tetragonal Li₂ZnSnS₄ (I-42m), ε_[100] = -0.75%, uniaxial | DFT (PBE) | strain energy Es: 0.107 meV per atom | longitudinal stress in uniaxial tension (+) or compression (−): -0.214 GPa
monoclinic ordered Ge₀.₅Si₁.₅C₃ (Cm), +2% equibiaxial strain in (001), other strain components zero | DFT (PBE) | average DOS within approximately ±0.2 eV of the Fermi level: 0.162 states/eV per atom | strain energy Es: 10.32 meV per atom | ⟨σ∥⟩ (tension positive): 8.346 GPa
monoclinic Ru₅Cu₂Al₃ (P2/m) | DFT (PBE) | average DOS within approximately ±0.2 eV of the Fermi level: 1.048 states/eV per atom
monoclinic Ta₃VO₁₀ (Pm) | WC | ΔEf: -2.8 eV/atom
hexagonal GaN (P6₃/mmc) | HSE06@PBE | calculated minimum vertical band gap: 2.713 eV [experiment: GaN (wurtzite, P63mc): band gap = 3.5 eV]
Ti2Te3 (P-31c) | PET-OMat-S (machine-learned potential) | volume: 26 Å^3/atom
rhombohedral ordered Hg₀.₈Zn₀.₂Se (R3m), ε_[0001] = +1%, uniaxial | MACE-MPA-0 (machine-learned potential) | strain energy Es: 0.564 meV per atom | longitudinal stress in uniaxial tension (+) or compression (−): 0.618 GPa
trigonal ordered Cd₀.₅Hg₀.₂₅Zn₀.₂₅S (P3m1), P3m1 ordered phase, 10% dissimilar pairs | DFT (PBEsol) | mass density: 5.456 g/cm³ | mean nearest-neighbour distance: 2.457 Å | a: 4.043 Å | unit-cell edge length c: 26.62 Å
LaIrSi3 (I4mm), -1% biaxial strain in the (001) plane | DFT (PBEsol) | volume: 18 Å^3/atom [experiment: unstrained LaIrSi3 (I4mm): volume = 17.99 Å³/atom (diffraction)]
Nd3FeP2 (Pnma) | DFT (PBE) | ΔEf: -1.0 eV/atom
ZnPb3 (P63/mmc) | PBEsol+D3(BJ) | average DOS within approximately ±0.2 eV of the Fermi level: 0.502 states/eV per atom
brookite TiO2 (Pbca) | GFN1-xTB (tight binding) | direction-averaged hole mass mh (harmonic mean): 2.804 mₑ [experiment: TiO2 (anatase, I41/amd): hole mass = 0.8 m_e (298 K)]
cubic Ca₃In (Fm-3m) | WC | average DOS within approximately ±0.2 eV of the Fermi level: 0.665 states/eV per atom | average Fermi velocity: 4.155 10⁵ m/s
monoclinic ordered GeS₀.₅Se₁.₅ (C2), (001)-plane biaxial strain: -2.4% | DFT (r2SCAN) | direction-averaged hole mass mh (harmonic mean): 0.548 mₑ | strain energy Es: 4.444 meV per atom | ⟨σ∥⟩ (tension positive): -1.027 GPa
MnAl₂O₄ spinel (Fd-3m), (001)-plane biaxial strain: -2.4% | DFT (r2SCAN) | mass density: 4.270 g/cm³ | mean nearest-neighbour distance: 1.911 Å | min. Al–1NN distance: 1.897 Å | maximum first-shell Al–neighbour separation r_max: 1.941 Å | ε⊥ (normal to the (001) plane): 2.853 % [experiment: unstrained MnAl2O4 (spinel, Fd-3m): density = 4.03 g/cm³ (X-ray density, from cell of artificial compound)]
demicheleite-(Br) (BiSBr) | r²SCAN+D4 | direction-averaged hole mass mh (harmonic mean): 0.936 mₑ
rhombohedral Hf₂Ta₃C₅ (R-3m), (0001)-plane biaxial strain: +2% | DFT (PBEsol) | ε⊥ (normal to the (0001) plane): -1.233 %
monoclinic CO₂ (C2) | MACE-MPA-0 (machine-learned potential) | volume: 10 Å^3/atom [experiment: CO2 (Pa-3): volume = 14.82 Å³/atom (150 K, diffraction)]
TiGe (F-43m) | DFT (r2SCAN) | mass density: 4.053 g/cm³ | mean nearest-neighbour distance: 2.522 Å | a: 5.823 Å | average of the 4 shortest interatomic distances from the Ti site: 2.522 Å [experiment: TiGe (orthorhombic, Pmm2): density = 5.86 g/cm³]
hexagonal AgH (P6₃mc) | DFT (PBE) | calculated energy band gap: 0.8 eV
monoclinic Si₄CSn₃ (Pm), uniaxial [100] strain of +2.4%, laterally clamped | DFT (r2SCAN) | mean nearest-neighbour distance: 2.256 Å | min. Si–1NN distance: 1.917 Å | maximum first-shell Si–neighbour separation r_max: 2.739 Å
monoclinic TiCl₄ (P2/c) | DFT (LDA) | calculated energy band gap: 2.3 eV
Sb2Te3 (R-3m), +2% biaxial strain in the (0001) plane | SevenNet-0+D3(BJ) (machine-learned potential) | strain energy Es: 3.281 meV per atom | ⟨σ∥⟩ (tension positive): 0.785 GPa
MoWS2Te2 (P-6m2), +0.75% biaxial strain in the (0001) plane | PBE+D3(BJ) | ε⊥ (normal to the (0001) plane): -0.283 %